Compound, Symmetry, System, Theory, Remark, Result, experiment
SnAuMgLi, "F-43m, no. 216", -, PBE, without LO-TO splitting, highest zone-center phonon frequency 335 cm-1, -
Pt₄GeSi₃, "R3m, no. 160", -, PBEsol, -, density of states within about 0.2 eV of the Fermi level 0.234 states/eV per atom, -
Al₂PAs, "R3m, no. 160", -0.5% uniaxial strain parallel to [1-100], HSE06@PBE, -, calculated band gap 2.00 eV, -
Cu₃Sn₅O₈, "P4mm, no. 99", "(001) biaxial strain, ε = -0.75%", rev-vdW-DF2, -, strain normal to the (001) plane 0.758 %, -
Si3GeC2, Cc, +2.4% biaxial strain in the (001) plane, PBEsol, -, volume 13.8 Å³/atom, -
ZnSiO₃, "Ibam, no. 72", initial structure: C2/c, SevenNet-0 (machine-learned potential), -, formation energy -2.28 eV/atom, ZnSiO3 (phase not stated): formation enthalpy = -1232 kJ/mol (298 K)
Mn₃Mg₂LiO₈, "R3m, no. 160", "(0001) biaxial strain, ε = -3.6%", CHGNet 0.3.0 (machine-learned potential), -, volume 10.2 Å³/atom, -
MgSO, "R3m, no. 160", "(0001) biaxial strain, ε = +0.8%", CHGNet 0.3.0 (machine-learned potential), -, "energy relative to the unstrained cell 0.533 meV/atom; mean in-plane stress, positive in tension 0.729 GPa", -
WTe2, -, "sheet, +2% biaxial strain in its plane", WC, -, ionization energy 4.91 eV, -
Pb5S2Se2Te, I4mm, -, PBE, -, hole mass (harmonic mean over directions) 0.191 m_e, -
InBiS2, P-6m2, -, r2SCAN, -, calculated band gap 0.00 eV, -
MoWO₆, "P4/n, no. 85", "(001) biaxial strain, ε = +2.4%", PBEsol, -, strain normal to the (001) plane -0.605 %, -
tetragonal Ruddlesden-Popper Hf₂Sr₃O₇, "I4/mmm, no. 139", -1% uniaxial strain parallel to [110], PBEsol, -, "hole mass (harmonic mean over directions) 1.354 m_e; energy relative to the unstrained cell 0.963 meV/atom; uniaxial stress, positive in tension -1.993 GPa", -
Ti₂NF₂Cl, "Pmmm, no. 47", "under uniaxial strain of -3% in the [010] direction, other dimensions fixed", PET-OMAD-S (machine-learned potential), -, "energy relative to the unstrained cell 13.34 meV/atom; uniaxial stress, positive in tension -10.87 GPa", -
Al₃Cu₂Pt, "P4/mmm, no. 123", -, PBEsol, -, "density of states within about 0.2 eV of the Fermi level 0.270 states/eV per atom; Drude plasma energy (mean over directions) 6.397 eV; Drude plasma energy (in the basal plane) 7.158 eV; Drude plasma energy (along c) 4.505 eV; resistivity times mean free path, ρλ (mean over directions) 11.54 10⁻¹⁶ Ω m²; resistivity times mean free path, ρλ (in the basal plane) 9.505 10⁻¹⁶ Ω m²", -
cubic SnSrO₃, -, -, PBEsol+U, -, calculated band gap 1.30 eV, "SnSrO3 (perovskite, Pnma): optical gap = 4.06 eV"
SnSSe, "P-3m1, no. 164", "(0001) biaxial strain, ε = +1%", GW (G0W0@PBE), -, calculated band gap 1.26 eV, "SnSSe (alloy, P-3m1): band gap = 1.59 eV (nanostructure, diffuse reflectance)"
Pb2ZrTiO6, P4/mmm, -, HSEsol, "doubtful: the step to a band edge, which was taken from another method's bands, may not hold here", calculated band gap 3.47 eV, -
MnCuKS₂, "I-4m2, no. 119", -, PBE, -, calculated band gap 0.22 eV, -
NdCd, Pm-3m, +1% biaxial strain in the (110) plane, SevenNet-l3i5 (machine-learned potential), -, volume 29.2 Å³/atom, -
AlGa₃As₄, "I-42m, no. 121", "ε_biax = +1.5% in the (100) plane, all other strains zero", PET-OMat-S (machine-learned potential), without LO-TO splitting, highest zone-center phonon frequency 331 cm-1, -
alpha-quartz SiO₂, -, -, rVV10, -, energy relative to the P63/mmc structure -49.22 meV/atom, -
Fe₂RuTiO₆, "R3, no. 146", -, PBEsol, -, volume 10.1 Å³/atom, -
MgZnO2, Cm, +2% biaxial strain in the (100) plane, HSE06+D3(BJ)-ATM, -, calculated band gap 3.68 eV, "MgZnO2 (alloy, P63mc): band gap = 4.5 eV (film)"
AlIn₂As₂Sb, "P3m1, no. 156", at 3 GPa, LDA, -, volume 26.2 Å³/atom, -
Li8VO6, R-3, "+2.25% biaxial strain in the (0001) plane, other dimensions held", PBEsol, -, "largest spin moment on one atom 0.812 μB; energy relative to the unstrained cell 6.482 meV/atom; mean in-plane stress, positive in tension 5.479 GPa", -
VW₂Ge₂Si₄, "C2/m, no. 12", -, WC, -, calculated band gap 0.00 eV, -
Ga₃AlCa₄Si₄H₄, "P3m1, no. 156", -, PBEsol, -, formation energy -0.43 eV/atom, -
cubic TiBaO₃, -, -, LDA, -, calculated band gap 1.74 eV, "band gap = 3.41 eV (thermal gap from high-temperature equilibrium conductivity (above 600 C), conductivity minimum vs PO2)"
TiSeS, Imma, -, PET-OMat-S (machine-learned potential), -, volume 21.1 Å³/atom, -
Ti₃HfSi₄, "Pm, no. 6", "(001) biaxial strain, ε = +0.75%", PBE, -, volume 15.7 Å³/atom, -
Mo2S3Se, -, "sheet, -1.2% biaxial strain in its plane", BLYP, doubtful, electron affinity 4.02 eV, -